Computed values

| Formula | Symmetry | Case | experiment | Functional | Volume per atom [Å³/atom] |
|---|---|---|---|---|---|
| wurtzite CdSe | P63mc | - | volume = 28.05 Å³/atom (diffraction) | PBE+D3(BJ) | 28 |
| Rb₄CuAsBr₃ | P-6m2 | - | - | RPBE | 46 |
| Pt₄C | Pm-3m | - | - | DFT (r2SCAN) | 14 |
| Ge₅Se₂Te₃ | R-3m | at 1.5 gigapascals | - | TPSS | 24 |
| Pb₂TiSnO₆ | I4mm | -0.8% (001) biaxial strain | - | DFT (PBEsol) | 13 |
| Cd₇Si | P4/mmm | - | - | DFT (PBEsol) | 21 |
| Zn2Ge | Fd-3m | - | - | PET-MAD-S 1.6 (machine-learned potential) | 16 |
| BiIn3O6 | R3 | -1.2% biaxial strain in the (11-20) plane | - | DFT (PBE) | 14 |
| SnSi5C6 | R3 | +1.6% biaxial strain in the (0001) plane | - | DFT (PBEsol) | 11 |
| orthorhombic LaTaO₄ | - | - | volume = 13.63 Å³/atom (diffraction) | DFT (PBEsol) | 13 |
| Pb2ZrTiO6 | P4mm | +0.8% biaxial strain in the (001) plane | - | DFT (PBEsol) | 13 |
| ReMoO₆ | Imma | at 4.5 gigapascals | - | DFT (PBEsol) | 13 |
| AlVC₂ | P3m1 | - | - | PET-OMat-S (machine-learned potential) | 11 |
| Pb2SbAsTe5 | P3m1 | - | - | rev-vdW-DF2 | 32 |
| C16 Zr2Ni | I4/mcm | +3% biaxial strain in the (001) plane | unstrained Zr2Ni (I4/mcm): volume = 18.47 Å³/atom (diffraction) | PET-OMAD-S (machine-learned potential) | 18 |
| Ca4Al6O13 | I-43m | -1% biaxial strain in the (001) plane | unstrained Ca4Al6O13 (I-43m): volume = 15.12 Å³/atom (diffraction) | rigid-ion Morse (force field) | 15 |